DFT results

With r2SCAN+U, we obtain for triclinic MnZnSiO₅ (P1̄, triclinic) a C44 of 104 GPa, a C55 of 80.3 GPa, a C66 of 38.3 GPa, a C14 of 21.3 GPa, a C15 of 18.3 GPa and a C16 of -51.8 GPa.

With r2SCAN meta-GGA, we obtain for tetragonal Ga₂PdSc₂ (P4/mbm, tetragonal) a formation energy from the elements of -0.8 eV per atom.

With r2SCAN meta-GGA, we obtain for BaCu2SbAs (P4/nmm) an imaginary part of the interband dielectric function at 0.5 eV of 52, an imaginary part of the interband dielectric function at 0.75 eV of 29, an imaginary part of the interband dielectric function at 1 eV of 12, an imaginary part of the interband dielectric function at 1.25 eV of 6.4, an imaginary part of the interband dielectric function at 1.5 eV of 5.5 and an imaginary part of the interband dielectric function at 2 eV of 5.5.

Calculations on monoclinic Pu₃K₂O₆ (C2/m, monoclinic) with r2SCAN+U yield an atomic volume of 19 Å^3/atom.

Calculations on hexagonal CuPt₃Sc₃Ge₂ (P6̄2m, hexagonal) with r2SCAN meta-GGA yield an imaginary part of the interband dielectric function at 0.5 eV of 30, an imaginary part of the interband dielectric function at 0.75 eV of 34, an imaginary part of the interband dielectric function at 1 eV of 37, an imaginary part of the interband dielectric function at 1.25 eV of 22, an imaginary part of the interband dielectric function at 1.5 eV of 18 and an imaginary part of the interband dielectric function at 2 eV of 13.

Calculations on tetragonal Ni₄TaP₂ (P4₂/mnm, tetragonal) with r2SCAN meta-GGA yield a C11 of 338 GPa, a C12 of 167 GPa, a C13 of 194 GPa, a C33 of 341 GPa, a C44 of 108 GPa and a C66 of 87.1 GPa.

Calculations on tetragonal ZnSrAs₂ (I4/mmm, tetragonal) with r2SCAN meta-GGA yield a density of states at the Fermi level of 0.18 per eV per atom.

Calculations on hexagonal Pd₆Si₂B (P6̄2m, hexagonal) with r2SCAN meta-GGA yield a colour parameter L* of 74, a colour parameter a* of 0.00, a CIELAB b* of -7 and a C* of 7.

With r2SCAN shifted to the HSE06 gap, we obtain for cubic Np₃SrCs₄O₁₂ (Im3̄m, cubic) a lowest photon energy with direct absorption coefficient α_dir ≥ 10 μm⁻¹ of 3.91 eV, an absorption coefficient at 589 nm from direct transitions of 0.00 per μm and an ideal solar cell efficiency for a 0.5 μm thick absorber with direct absorption only of 0.6 %.

Calculations on Li2RuO3 (C2/m) with HSE06 hybrid DFT yield a calculated direct gap E_g^dir of 1.71 eV. In the lab, Li2RuO3 (monoclinic dimerized honeycomb (valence bond crystal), P21/m) shows a band gap of 0.11 eV (single crystal, 300 K, infrared reflectance with Tauc-Lorentz fit).

With r2SCAN meta-GGA, we obtain for Sr2Zn3InGa4 (P-4m2) an absorption cross section per unit volume of a small sphere in water from 400 to 700 nm of 13 μm²/μm³ and an absorption cross section per unit volume of a small sphere in water from 700 to 1350 nm of 6.8 μm²/μm³.

With r2SCAN+U, we obtain for CaW3O9 (P21/m) a net spin moment of 0.2 μ_B/atom.